Simulation summary

We ran PBEsol on polar orthorhombic (Pca21) ZrO2 with Sr on 3.12% of the cation sites and compensating vacancies on 1.56% of the O sites (clamped to the polar phase's (001) plane at +2% biaxial strain, in its own lowest orientation, one quasi-random Zr31SrO63 cell) (remark: not checked against measurements) and found that its calculated band gap (counting any defect levels) is 3.5 eV.
When fcc Ir(111) with 7.8 N atoms per nm², deposited at random and annealed (mean of 2 samples, 102 Å² surface cell) is calculated with r2SCAN, the mean Ir-N bond length between added atoms and the substrate is 1.97 Å.
When an O atom (bonded to 2 In and 2 Zn; to 2 In and 1 Zn without the defect; 2.66 Å from the defect) at an O vacancy holding one H (charge -1; as H on metal; the missing O was bonded to 3 In and 1 Zn; nearest metals Ga at 1.6 Å, In at 1.7 Å, In at 2.4 Å, Zn at 3.0 Å and In at 3.6 Å) in amorphous oxide with a metal composition of In:Ga:Zn = 2:1:1 is calculated with r2SCAN (remark: such values missed their lab check; a learned potential made the glass; metals trap two of the electrons, and in HSE06 such forms are almost never as stable as charge +1), the quadrupole coupling C_Q of ¹⁷O is -2.99 MHz and the field-gradient asymmetry η is 0.19.
When a single tantalum atom substituted into the copper lattice 1.2 Å beneath the (110) face is calculated with BEEF-vdW on rescaled rev-vdW-DF2 geometries (remark: the same calculation in rev-vdW-DF2 missed its lab check on pure metals), the substitution energy (Ta taken from solid Ta, Cu returned to solid Cu) is 1.28 eV and the segregation energy (from the like site 3.7 Å deep, negative if this site is favored) is 0.01 eV.
When h-TiAl2 (after r2SCAN structural relaxation, unit cell with a < c < b) is calculated with r2SCAN + Boltzmann transport with a constant relaxation time (remark: this method missed its lab check on Hall coefficients for a constant mean free path), the ordinary weak-field Hall coefficient at 295 K (negative if electron-like) (field along a) is -6.08 ×10⁻¹⁰ m³/C, the ordinary weak-field Hall coefficient at 295 K (negative if electron-like) (field along b) is -2.46 ×10⁻¹⁰ m³/C, the ordinary weak-field Hall coefficient at 295 K (negative if electron-like) (field along c) is 0.741 ×10⁻¹⁰ m³/C and the ordinary weak-field Hall coefficient at 295 K (negative if electron-like) (averaged over directions) is -2.60 ×10⁻¹⁰ m³/C.
We ran RPBE//r2SCAN+rVV10 on the reaction O-H* + AlMe2Cl → O-AlMeCl* + CH4 (first ligand exchange) on hydroxylated monoclinic HfO2(001) surface with a bridging OH density of 7.6 nm⁻² (1.06 nm² supercell) (remark: not checked against measurements) and found that its adsorption energy before reaction (negative if bound) is -0.72 eV, its reaction energy (from the separated reactants to the separated products) is -2.69 eV, its reaction energy (from the separated reactants to the adsorbed products, before desorption) is -2.49 eV and its desorption energy of the gaseous product is -0.21 eV.
When one Cs atom on defect-free freestanding single-layer 1H-MoS2 is calculated with RPBE on r2SCAN+rVV10 geometries (remark: not checked against measurements), the barrier to pass through the sheet from where it lands is 14.12 eV.
When the etch step HF(g) → F (on 1 In) + H (on 1 As) (HF splitting its H-F bond, starting over In and As) on clean (110) facet of In0.5Ga0.5As (cell area 1.46 nm²) is calculated with RPBE//r2SCAN+rVV10 (remark: not checked against measurements; the alloy is an ordered stand-in), the adsorption energy before reaction (negative if bound) is -0.26 eV, the reaction energy (from the separated reactants to the product) is -0.20 eV and the energy of the same dissociation (from the separated reactants to its lowest product found, which may be bonded otherwise than in the equation) is -0.30 eV.
We ran r2SCAN+rVV10 on the removal of one surface atom as SiH4(g) on rearranged form of bare C54-TiSi2(001), after adsorbing 3.8 H per nm² (1.57 nm² supercell) (remark: not checked against measurements; an upper bound) and found that its removal energy (at the easiest site found, with any ligands taken from the surface) is 1.26 eV.
When the Y vacancy on Al-terminated D019 Al3Y(10-11) (non-reconstructed surface, lowest-γ termination) is calculated with r2SCAN (remark: not checked against measurements; its lowest form is Al vacancy plus Al on Y's site; a lower path may exist; may not be converged with the cell's size; this ideal face wouldn't be stable in equilibrium), the magnitude of the saddle's imaginary frequency (along [010]) is 1.1 THz.
We ran r2SCAN+rVV10//rev-vdW-DF2 on CH3C(C)CH adsorbed on the Al/Sc termination of Al3Sc(111) (remark: the same calculation in rev-vdW-DF2 missed its lab check) and found that its formation energy (against CH4(g) and H2(g)) is 4.48 eV.
We ran transition-state theory on rev-vdW-DF2//r2SCAN+rVV10 on tricarbonyl(2,3-dimethylbutadiene)ruthenium adsorbed on a full inhibitor layer of bis(dimethylamino)dimethylsilane (bound by SiMe2(NMe2)2 + H* → SiC4H12N* + C2H7N; 2.1 per nm²) on a-SiO2 (4.1 OH/nm²) (surface cell area 1.45 nm²) (remark: not checked against measurements; one patch of a glass that a learned potential made; the slab has a lower form; with estimated vibrations) and found that its Arrhenius activation energy of molecular desorption (250 °C) is 0.57 eV, its log10 of the rate constant of molecular desorption in s⁻¹ (150 °C) is 11.7 and its log10 of the rate constant of molecular desorption in s⁻¹ (250 °C) is 13.0.
When the reaction Ta(N(CH3)2)2* → Ta(CH3NCH2)(N(CH3)2)* + H* on Si-terminated TaSi2(10-12) is calculated with harmonic transition-state theory on r2SCAN+rVV10//rev-vdW-DF2 (remark: the same calculation in rev-vdW-DF2 missed its lab check on barriers; the barrier may be too low, as DFT didn't follow the whole path), the log10 of the forward rate constant in s⁻¹ (200 °C) is 0.4, the log10 of the forward rate constant in s⁻¹ (300 °C) is 2.5, the log10 of the forward rate constant in s⁻¹ (400 °C) is 4.0 and the log10 of the backward rate constant in s⁻¹ (300 °C, per site at unit coverages) is 2.2.
We ran optB88-vdW//rev-vdW-DF2 on the reaction Cu(dmap)2* → Cu(CH3N(CH3)CH2CH(CH2)O)(dmap)* + H* on Al-terminated θ-CuAl2(001) precovered with 1.6 dmap per nm² (1.83 nm² cell, dmap: 1-dimethylamino-2-propoxide) (remark: the same calculation in rev-vdW-DF2 missed its lab check on clean surfaces' barriers; the layer rearranges into a higher form than its reference, and a lower one may exist; the surface itself rearranges; a lower path, on which other bonds change too, may exist) and found that its activation barrier from the adsorbed reactant is 2.49 eV.
When polar orthorhombic (Pca21) ZrO2 with Ti on 6.25% of the cation sites (stress-free, one quasi-random Zr30Ti2O64 cell, uniform polarization reversal through the tetragonal structure) is calculated with PBEsol (remark: the same calculation in r2SCAN+rVV10 missed its lab check; real films switch at far lower fields), the intrinsic coercive field from the path's steepest slope (forward) is 8.6 MV/cm and the intrinsic coercive field from the path's steepest slope (backward) is 10.0 MV/cm.
We ran r2SCAN+rVV10 on wurtzite-structure ZnO containing 16.7 at.% lithium and 16.7 at.% yttrium relative to total cations (no applied stress, one SQS realization with cell contents Zn32Li8Y8O48, uniformly poled (one domain)) (remark: not checked against measurements) and found that its piezoelectric constant e33 is 1.67 C/m², its piezoelectric constant e31 is -0.55 C/m², its piezoelectric constant e15 is -0.43 C/m² and its piezoelectric constant e31,f of a clamped film is -1.52 C/m².
We ran PBE0-D3(BJ)//ωB97X-D3(BJ) on the reactant complex of the gas-phase ligand exchange Ir(acac)(CO)2 + AlI3 → IrI(CO)2 + Al(acac)I2 (singlet; acac: acetylacetonate) (remark: not checked against measurements) and found that its enthalpy at 298 K relative to the separated reactants is -90.6 kJ/mol.
When the gas-phase reaction GaCl3(PH3) → GaCl3 + PH3 is calculated with PBE0-D3(BJ) (remark: this method missed its lab check), the bond dissociation enthalpy at 298 K is 71.7 kJ/mol and the reaction entropy at 298 K and 1 bar is 135 J/(mol K).
We ran PBE0-D3(BJ)//ωB97X-D3(BJ) on the gas-phase ion-pair formation e⁻ + RuClBr2 → RuBr2⁺ + Cl⁻ + e⁻ (remark: not checked against measurements; a ground state's spin is unsure) and found that its thermochemical threshold energy at 0 K is 8.28 eV.
When the band of the bend of OH bonded to two Zn (the 2nd highest in wavenumber of 3 such; one mode per cell) on amorphous InGaZnO4 with a surface OH density of 6.9 nm⁻² (1.2 nm² surface cell) is calculated with PBEsol (remark: not checked against measurements; one small patch, and a learned potential made the glass; rough, from few k-points), the infrared intensity (per cell, summed over both in-plane directions) is 88 km/mol.
We ran PBE0-D3(BJ)/SMD//B3LYP-D4 on the aq. reaction producing GeCl(OH)2(SiH3) + SiH3Cl from Cl2 + Ge(OH)2(SiH3)2 (1 molar in pure water, molecules treated as undissociated, explicit solvent omitted) (remark: checked against only a few measurements) and found that its Gibbs energy of reaction at 25 °C is -340.0 kJ/mol.
When hcp lead (space group P63/mmc) ((10-11) single crystal, transport along [-12-10], fully diffuse surface scattering (p = 0)) is calculated with r2SCAN + a Boltzmann size-effect model (remark: not checked against measurements; the phonons aren't converged; the lattice has imaginary phonons at 295 K in one or more functionals), the square-wire resistivity at 295 K (5 nm wide) is 45.6 μΩ cm, the square-wire resistivity at 295 K (10 nm wide) is 36.2 μΩ cm and the square-wire resistivity at 295 K (20 nm wide) is 31.7 μΩ cm.
When BuPO3H2 adsorbed on hydroxylated monoclinic ZrO2(-111), with 4.5 bridging OH per nm² (molecular adsorbate, areal density 0.75 nm⁻²) is calculated with r2SCAN+rVV10 (remark: at best metastable, as a reacted form is lower in r2SCAN+rVV10), the shortest bond from adsorbate O to surface Zr is 2.18 Å, the shortest hydrogen bond (O-H···O, from the adsorbate's H to the acceptor) is 1.49 Å, the largest change in O-H bond length on adsorption is 0.072 Å and the largest change in P-O bond length on adsorption is -0.045 Å.
When aluminum nitride (space group P63mc) (wurtzite, (10-10)[0001] shear, all other stress components relaxed) is calculated with r2SCAN, the true shear stress (at 1.4% shear strain) is 1.74 GPa, the true shear stress (at 3.5% shear strain) is 4.34 GPa, the true shear stress (at 7% shear strain) is 8.63 GPa, the true shear stress (at 10.5% shear strain) is 12.8 GPa, the true shear stress (at 14% shear strain) is 16.9 GPa and the true shear stress (at 17.5% shear strain) is 20.7 GPa.
We ran RPBE on tantalum trialuminide (space group I4/mmm) (D022 structure, in shear on (010) along [100], other stresses relaxed) (remark: not checked against measurements) and found that its engineering shear strain at the peak stress is 24.5 %.
When the reaction SiMe3(NEt2) → SiMe3* + NEt2* (SiMe3(NEt2) = (diethylamino)trimethylsilane) on a-Al2O3 (7.2 OH/nm²) (surface cell area 1.11 nm²) is calculated with optB88-vdW//r2SCAN+rVV10 (remark: r2SCAN+rVV10 missed its lab check on barriers; one patch of a glass that a learned potential made; the slab has a lower form), the activation barrier (from the adsorbed state) is 1.59 eV and the transition-state energy (relative to the separated reactants) is 0.32 eV.
We ran PBE0-D3(BJ) on r2SCAN+rVV10 geometries on the reaction Ge-O + H2O → Ge-OH + H-O of one molecule with one Ge-O bond in amorphous GeO2 network (typical-bond average, N = 3) (remark: barely checked against measurements; a learned potential made the glass; probably about 0.2 eV too low, to judge by coupled cluster on molecules; at some sites the attacked bond doesn't fully break) and found that its transition-state energy (relative to the free gas and the empty glass) is 0.96 eV.
When O on Se's site in free-standing monolayer SnSe (puckered) is calculated with dielectric-dependent range-separated hybrid r2SCAN (remark: the defect holds the carrier little better than the perfect sheet does; such values missed their lab check), the transition level above valence band (0/-2) is 1.89 eV, the transition level below conduction band (0/-2) is 0.30 eV and the transition level relative to the vacuum level (0/-2) is -3.19 eV.
When polar orthorhombic (Pca21) ZrO2 with Tm on 18.8% of the cation sites and compensating vacancies on 4.69% of the O sites (0 GPa, Zr26Tm6O61 quasirandom supercell, single configuration, single domain, 1-axis on the long axis, 3-axis on the polarization vector as defined from cubic fluorite) is calculated with LDA (remark: not checked against measurements; the polar phase is strongly distorted), the elastic constant C44 is 62 GPa, the elastic constant C55 is 63 GPa and the elastic constant C66 is 76 GPa.
We ran PBEsol on HSE06 geometries on O-site P in monoclinic gallium(III) oxide (charge +2, spin 1/2, on the O site with 3 Ga at a mean 1.91 Å, about C1 symmetry, nucleus: Ga with 5 O at 1.92 to 2.09 Å and 1 P at 2.38 Å, 2.38 Å from the atom with the most spin) (remark: this charge is never the stable one) and found that its quadrupole coupling eQVzz/h of ⁶⁹Ga is -15.6 MHz and its net spin on the atom (in its Voronoi cell) is 0.041 electrons.
We ran r2SCAN on MgCu2-type Al2Sr and found that its lattice constant a is 8.262 Å. When it is measured, a = 8.325 Å.
We ran TASK on r2SCAN geometries on the R3m phase of InGaZnO4 with zirconium impurities occupying 6.25% of the gallium lattice sites (7.7×10²⁰ per cm³) (layered Ga/Zn ordering, periodically repeated neutral impurities, r2SCAN lattice of the pure host crystal, spin-orbit coupling not included) (remark: the same calculation in HSE06 missed its lab check) and found that its calculated change in the band gap on doping (between the host-like band edges) is 0.037 eV.